SevenNet-l3i5 (machine-learned potential) predicts that HfMo2N3 (hafnium molybdenum nitride) (P-3m1, #164) has a polycrystalline shear modulus in the Voigt-Reuss-Hill approximation of 97.12 GPa, a Young's modulus (Voigt–Reuss–Hill average) of 266.0 GPa, a C11 of 420.4 GPa, a C12 of 254.1 GPa, a C13 of 281.9 GPa and a C33 of 659.3 GPa.

SevenNet-0 (machine-learned potential) gives ordered Hg0.5Zn0.5S0.5Te0.5 (P3m1, #156) a polycrystalline shear modulus in the Voigt-Reuss-Hill approximation of 10.07 GPa, a Young's modulus (Voigt–Reuss–Hill average) of 28.00 GPa, a C11 of 51.76 GPa, a C12 of 37.66 GPa, a C13 of 34.24 GPa and a C33 of 71.94 GPa.

PET-OMat-S (machine-learned potential) gives zincite (ZnO) a polycrystalline shear modulus in the Voigt-Reuss-Hill approximation of 43.59 GPa, a Young's modulus (Voigt–Reuss–Hill average) of 117.0 GPa, a C11 of 180.7 GPa, a C12 of 96.85 GPa, a C13 of 89.93 GPa and a C33 of 198.6 GPa. Experimentally, it has a shear modulus of 45 GPa (hexagonal, polycrystal, 293 K), a Young's modulus of 127 GPa (ceramic, 298 K, extrapolated to zero porosity), a C11 of 207 GPa (hexagonal, single crystal, 293 K, ultrasonic), a C12 of 121.1 GPa (single crystal, 300 K), a C13 of 104 GPa (zincite, single crystal, 298 K) and a C33 of 210.9 GPa (single crystal, 300 K).

EAM (force field) gives intermetallic ZrWCu6 (Pmm2, #25) a polycrystalline shear modulus in the Voigt-Reuss-Hill approximation of 36.29 GPa and a Young's modulus (Voigt–Reuss–Hill average) of 97.24 GPa.